crystal	symmetry	case	experiment	functional	remark	result
Pb3CdSe4	P4/mmm	biaxially strained by +2% in the (100) plane	-	r²SCAN	-	E(ε) − E(0) 6.273 meV/atom; half-trace of the in-plane stress tensor (compression negative) 1.805 GPa
CN2OSe2	P212121	-	-	r2SCAN+D3(BJ)	-	longest C bond length in the first coordination shell 1.165 Å
Hg2C	Fm-3m	-	-	r²SCAN	-	electronic density of states near the Fermi level (within about 0.2 eV) 0.303 states/eV per atom; mean Fermi velocity ⟨v_F⟩ 4.888 10⁵ m/s
CuGaTeS	Cc	+1% biaxial strain in the (001) plane	-	GGA-PBEsol	-	E(ε) − E(0) 1.052 meV/atom; half-trace of the in-plane stress tensor (compression negative) 0.793 GPa
bilayer nickelate La3Ni2O6	-	biaxially strained by +2.4% in the (001) plane	-	r²SCAN	-	ε_⊥ (normal to the (001) plane) -1.525 %
SnCd5Se3TeS2	Cm	-	-	GGA-PBEsol	-	cell volume per atom 22.6 Å3/atom
NiAuAgSn2	P3m1	-	-	GGA-PBEsol	-	incompressibility 104 GPa
SmIr3B	Pm-3m	-	-	mBEEF	-	electronic density of states near the Fermi level (within about 0.2 eV) 1.998 states/eV per atom; near-E_F spin polarization 75.78 %; largest local spin magnetic moment μ_spin 5.238 μ_B
chalcopyrite AgGaSe2	I-42d	shear strain of +1.12% between the [001] and [110] directions	unstrained AgGaSe2 (I-42d): band gap = 1.79 eV	GGA-PBEsol	-	calculated bandgap 0.23 eV
Ta3NbW2Ru2	Pmm2	-	-	GGA-PBEsol	-	electronic density of states near the Fermi level (within about 0.2 eV) 0.463 states/eV per atom
HfCo2NiSi5	P3m1	-	-	MS2	-	electronic density of states near the Fermi level (within about 0.2 eV) 0.370 states/eV per atom
Cu3Ag3In2	R-3m	biaxially strained by +3% in the (10-10) plane	-	r²SCAN	-	cell volume per atom 16.5 Å3/atom
CaBi2TiO6	R3	pressure: 4 GPa	-	SevenNet-l3i5 (machine-learned potential)	-	cell volume per atom 13.9 Å3/atom
CeTeF	P63/mmc	-	-	PBEsol+SOC	-	electronic density of states near the Fermi level (within about 0.2 eV) 2.781 states/eV per atom; largest local spin magnetic moment μ_spin 0.865 μ_B; largest single-atom μ_orb (magnitude) 0.883 μ_B
Ti3MoC4	R-3m	-	-	r²SCAN	-	electronic density of states near the Fermi level (within about 0.2 eV) 0.261 states/eV per atom; G_VRH 208.0 GPa; Hill-averaged Young's modulus 502.3 GPa; elastic tensor component C11 565.1 GPa; elastic tensor component C12 137.3 GPa; elastic tensor component C13 156.1 GPa
C3H3IO2	Cmce	pressure: 2 GPa	-	r2SCAN+rVV10	-	electron effective mass m* 1.75 mₑ
MgCd4STe4	I-4m2	-	-	vdW-DF-C09	-	cell volume per atom 32.3 Å3/atom
VB2F8	C2/m	-	-	OFR2	-	largest local spin magnetic moment μ_spin 2.696 μ_B
r-BN	R3m	at 6 GPa	-	DFT-LDA	-	electron effective mass m* 0.45 mₑ
Sr2HgAsSb	Cmc21	+1% biaxial strain in the (001) plane	-	HSE	-	lattice constant a 4.654 Å; unit-cell parameter b 17.16 Å; unit-cell parameter c 7.932 Å; crystallographic density D_x 6.002 g/cc; mean nearest-neighbor separation 2.946 Å; smallest first-neighbour distance of mercury 2.777 Å
C3H5NS2	P-1	pressure: 3 GPa	-	HSE06+D3	-	calculated E_g^dir 3.613 eV; hole effective mass (harmonic mean over directions) 0.999 mₑ
TaCuAgAl	F-43m	-	-	MACE-MPA-0 (machine-learned potential)	-	G_VRH 26.98 GPa; Hill-averaged Young's modulus 76.44 GPa; elastic tensor component C11 155.0 GPa; elastic tensor component C12 150.9 GPa; elastic tensor component C44 80.37 GPa; ν_H 0.416
C10H12N2O8S2	P-1	-	-	r²SCAN	doubtful: it includes the strain energy of another functional's geometry	ΔH_f -0.47 eV atom⁻¹
ReIr3	P63/mmc	-	-	GGA-PBEsol	-	lattice constant a 5.471 Å; unit-cell parameter c 4.353 Å; crystallographic density D_x 22.45 g/cc; mean nearest-neighbor separation 2.687 Å